Simulation summary

hexagonal Li₉Ge₄ [#194] by DFT (PBE) => lowest zone-center optical phonon frequency (negative if imaginary) 35.85 cm^-1
trigonal Mo₃NbS₄Se₄ [#156] by PBE+D3(BJ) => crystal density 6.077 g/cc, average nearest-neighbour interatomic distance 2.459 angstrom, length of lattice vector a 3.247 angstrom, unit-cell parameter c 24.69 angstrom, average nearest-neighbor distance at the 6-coordinate Nb site 2.507 angstrom
rhombohedral LuGa₂AlO₆ [#146] by DFT (PBEsol) => directionally averaged hole effective mass (harmonic mean) 1.957 m_0
trigonal YAl₅N₆ [#156], +3% biaxial strain in the (11-20) plane by DFT (PBE) => calculated smallest direct gap 2.612 eV
rhombohedral HfZr₂Nb₂O₁₀ [#166], +2% biaxial strain in the (0001) plane by DFT (PBE) => calculated energy gap 0.0 eV
orthorhombic lead titanium oxide [#74] by r2SCAN meta-GGA (remark: doubtful) => directionally averaged hole effective mass (harmonic mean) 0.464 m_0
monoclinic KLiCoO₂ [#12] by r2SCAN meta-GGA => largest local magnetic moment (spin contribution) 2.490 Bohr magnetons
MnNiF4 [Cmmm] by DFT (PBEsol) => formation energy -2.0 eV per atom
tetragonal Cu₂InAlS₄ [#82], -1% biaxial strain in the (001) plane by DFT (PBE) => length of lattice vector a 5.399 angstrom, unit-cell parameter c 11.03 angstrom, crystal density 4.101 g/cc, average nearest-neighbour interatomic distance 2.322 angstrom, minimum distance from Cu to its nearest neighbors 2.318 angstrom, maximum distance from Cu to its first-shell neighbors 2.331 angstrom
trigonal Sn₃Ta₃C₄Ge₂ [#156] by rev-vdW-DF2 => atomic volume 18 Å³ per atom
magnesia by RPBE+D3 => calculated smallest direct gap 4.784 eV [lab value: band gap = 7.8 eV (direct)]
triclinic GeSiS₂Se₂ [#1], P1 order with 58% unlike pairs by rVV10 => me* 0.78 m_0
titanium mononitride, +2% biaxial strain in the (110) plane by DFT (PBEsol) => atomic volume 10 Å³ per atom [lab value: unstrained TiN (Fm-3m): volume = 9.51 Å³/atom (diffraction)]
orthorhombic bismuth nickelate [#62], +3% biaxial strain in the (001) plane, other dimensions held by CHGNet 0.3.0 (machine-learned potential) => ΔE vs. the undeformed cell 13.94 meV atom⁻¹, average in-plane normal stress (+ tensile, − compressive) 5.770 GPa
hexagonal ZrRuSi [#189] by DFT (PBE) => atomic volume 16 Å³ per atom [lab value: volume = 15.78 Å³/atom (diffraction)]
tetragonal germanium oxide, +2% uniaxial strain along [001], other dimensions held by DFT (PBEsol) => directionally averaged hole effective mass (harmonic mean) 1.283 m_0, ΔE vs. the undeformed cell 5.970 meV atom⁻¹, uniaxial stress (+ tensile, − compressive) 9.889 GPa
tetragonal Mn₅B₂Si [#140] by r2SCAN meta-GGA => crystal density 6.640 g/cc, average nearest-neighbour interatomic distance 2.128 angstrom, length of lattice vector a 5.584 angstrom, unit-cell parameter c 10.41 angstrom, mean first-shell distance at the Mn site 2.320 angstrom [lab value: a = 5.61, c = 10.44 Å (powder)]
monoclinic In₂Hf₂O₇ [#12] by DFT (PBE) => minimum distance from In to its nearest neighbors 2.132 angstrom, maximum distance from In to its first-shell neighbors 2.303 angstrom
hexagonal SiGe [#186], -4.5% biaxial strain in the (0001) plane by DFT-LDA (remark: doubtful: differences from other cells or methods may come from unequal k-meshes, smearings or other settings; without LO-TO splitting) => highest phonon wavenumber at q = 0 (without LO–TO splitting) 536 cm^-1 [lab value: Si0.5Ge0.5 (diamond-type random alloy, Fd-3m): highest zone-centre phonon = 490 cm⁻¹ (film, 300 K, Raman scattering)]
TaVC2 [P-6m2], +2% uniaxial strain along [0001] by DFT (PBE) => length of lattice vector a 3.020 angstrom, unit-cell parameter c 5.167 angstrom, crystal density 10.41 g/cc, average nearest-neighbour interatomic distance 2.144 angstrom, minimum distance from Ta to its nearest neighbors 2.225 angstrom, maximum distance from Ta to its first-shell neighbors 2.225 angstrom
tetragonal LaBiAl₂O₆ [#121] by MACE-MPA-0 (machine-learned potential) => lowest zone-center optical phonon frequency (negative if imaginary) -120.5 cm^-1
α-gallia [#167] by HSE06@PBE => calculated smallest direct gap 4.663 eV [lab value: smallest direct gap = 5.32 eV (corundum)]
tetragonal FeCoNi [#107] by EAM (force field) => atomic volume 11 Å³ per atom
orthorhombic GeSi₂O₆ [#21], +3% biaxial strain in the (010) plane, other dimensions held by HSE06@PBE => calculated energy gap 6.1 eV